Formula, Space group, Theory, Remark, Result, experiment
TiNbTe3, #8, r2SCAN+rVV10, the magnetic order is undecided, maximum local moment m_max 0.79 Bohr magnetons; saturation magnetic polarisation J_s 0.08 T; modulus of the electron spin polarization P(E_F) 9 %, -
Sr2AgCu2V3O12, C2/c, r2SCAN+U, -, maximum local moment m_max 0.73 Bohr magnetons; saturation magnetic polarisation J_s 0.00 T; energetic preference for ferromagnetism over the lowest-lying alternative ordering -7 meV per magnetic atom, -
Y2HfC2, #164, r2SCAN+D4, the magnetic order is undecided, maximum local moment m_max 0.03 Bohr magnetons; saturation magnetic polarisation J_s 0.05 T; modulus of the electron spin polarization P(E_F) 16 %, -
zircon-type TbCrO4, -, r2SCAN+rVV10, 4f moments left out, maximum local moment m_max 0.81 Bohr magnetons; saturation magnetic polarisation J_s 0.15 T; energetic preference for ferromagnetism over the lowest-lying alternative ordering 17 meV per magnetic atom, "TbCrO4 (I41/a): ordered moment = 8.97 μB (for Tb, at 2 K, by neutron diffraction, on a powder)"
Gd2NpO6, #71, r2SCAN+U, the magnetic order is undecided, maximum local moment m_max 6.85 Bohr magnetons; saturation magnetic polarisation J_s 1.51 T; energetic preference for ferromagnetism over the lowest-lying alternative ordering 0.0 meV per magnetic atom, -
CsNiO2, #64, r2SCAN+U, -, maximum local moment m_max 1.79 Bohr magnetons; saturation magnetic polarisation J_s 0.00 T; energetic preference for ferromagnetism over the lowest-lying alternative ordering -60 meV per magnetic atom, -
Ta2Mn3Ge, #194, r2SCAN, -, maximum local moment m_max 2.18 Bohr magnetons; saturation magnetic polarisation J_s 0.00 T; modulus of the electron spin polarization P(E_F) 0.00 %; energetic preference for ferromagnetism over the lowest-lying alternative ordering -38 meV per magnetic atom, -
Hg2Ge2O7, #227, r2SCAN+rVV10, -, maximum local moment m_max 0.34 Bohr magnetons; saturation magnetic polarisation J_s 0.19 T; modulus of the electron spin polarization P(E_F) 100 %; energetic preference for ferromagnetism over the lowest-lying alternative ordering 19 meV per magnetic atom, -
MnPtRh2O6, R3, r2SCAN+U, -, maximum local moment m_max 4.07 Bohr magnetons; saturation magnetic polarisation J_s 0.00 T; energetic preference for ferromagnetism over the lowest-lying alternative ordering -5 meV per magnetic atom, -
BiFeO3, Pna21, r2SCAN+U, -, maximum local moment m_max 3.76 Bohr magnetons; saturation magnetic polarisation J_s 0.00 T; energetic preference for ferromagnetism over the lowest-lying alternative ordering -155 meV per magnetic atom, "BiFeO3 (R3c): saturation magnetisation = 0.0013 T (298 K, approximate, epitaxial film of an antiferromagnet); BiFeO3 (perovskite, R3c): ordered moment = 3.7 μB (for Fe, neutron diffraction)"
Mn3Co4Ge, #139, r2SCAN, -, maximum local moment m_max 3.09 Bohr magnetons; saturation magnetic polarisation J_s 1.65 T; modulus of the electron spin polarization P(E_F) 91 %; energetic preference for ferromagnetism over the lowest-lying alternative ordering 105 meV per magnetic atom, -
KV4O8, #87, HSE06, -, maximum local moment m_max 1.48 Bohr magnetons; saturation magnetic polarisation J_s 0.40 T; energetic preference for ferromagnetism over the lowest-lying alternative ordering 3 meV per magnetic atom, -